Within RPA@r2SCAN, HfTaZr in I4mm, tetragonal (remark: doubtful: it includes the strain energy of another functional's geometry) is found to have a total-energy difference E − E_P3m1 of 25.97 meV per atom.

ZrRuMnAl in F-43m, cubic (-0.8% uniaxial strain along [001]) was studied in DFT (LDA), where its cell volume per atom equals 14 Å³/atom.

In the lab, C6H8N2O2 (P21/c) shows a = 3.997, b = 8.918, c = 8.925 Å (single crystal, 173 K, single-crystal X-ray diffraction, on the paper's own axes). Within r2SCAN+D3(BJ), C6H8N2O2 in P2_1/c, monoclinic is found to have an a of 3.953 angstrom, a lattice constant b of 8.888 angstrom, a c-axis lattice parameter of 8.824 angstrom, a density of 1.534 g/cm³, a mean nearest-neighbour distance of 1.163 angstrom and an angle between the a and c axes of the conventional cell of 101.8 deg.

AuAgBr5 in C2/m, monoclinic (-0.8% biaxial strain in the (100) plane) was studied in HSE06+D3(BJ), where its calculated band gap Eg equals 0.0 eV.

Within SCAN+rVV10, Ag2GaAsSe4 in I-4, tetragonal is found to have an electron effective mass m* of 0.43 m₀.

Ti3Ni3PtAs4 in Cm, monoclinic was studied in GW (G₀W₀@r2SCAN), where its calculated band gap Eg equals 0.9 eV.

GeSe2 in I-42d, tetragonal was studied in DFT (LDA) (remark: doubtful: it relaxed to a cell whose proportions differ from the given one's by over 8%), where its cell volume per atom equals 25 Å³/atom.

Within optB88-vdW, Sr2Al2Te5 in P-3m1, trigonal (on the lattice of Ca2Al2Te5) is found to have an electron effective mass m* of 0.15 m₀.

Sc5PtAu4 in P4/mmm, tetragonal was studied in AM05, where its DOS within ~0.2 eV of EF equals 0.778 states/eV per atom.

Pd4Zn5 in I4/mmm, tetragonal was studied in DFT (r2SCAN), where its cell volume per atom equals 14 Å³/atom.

AgBi2F8 in C2/m (at 15 GPa) was studied in DFT (r2SCAN), where its a equals 13.33 angstrom, its lattice constant b equals 3.686 angstrom, its c-axis lattice parameter equals 5.511 angstrom, its density equals 8.901 g/cm³, its mean nearest-neighbour distance equals 2.258 angstrom and its minimum distance from F to its nearest neighbors equals 2.213 angstrom.

CrAs2 in Pnnm, orthorhombic (spins parallel) was studied in HSE12s, where its calculated band gap Eg equals 0.0 eV.

Within r2SCAN+D3(BJ), C4Cl3CoO4Pb in R3, rhombohedral (remark: doubtful) is found to have a mh* (harmonic average over directions) of 7.165 m₀.

MgAl2Se4 in Ima2, orthorhombic (C2 order) was studied in DFT (r2SCAN), where its mh* (harmonic average over directions) equals 0.848 m₀ and its total-energy difference E − E(ordered P-42m) equals 31.04 meV per atom.

In experiments on BaCu2Se2 (Pnma), the band gap is 1.63 eV (diffuse reflectance). BaCu2Se2 in Pnma, orthorhombic was studied in hybrid DFT (HSE06), where its calculated smallest direct gap equals 1.731 eV.

C2N2Te3 in Pnma, orthorhombic (+3.6% biaxial strain in the (100) plane, other dimensions held) was studied in r2SCAN+D3(BJ) (remark: doubtful), where its mh* (harmonic average over directions) equals 1.067 m₀.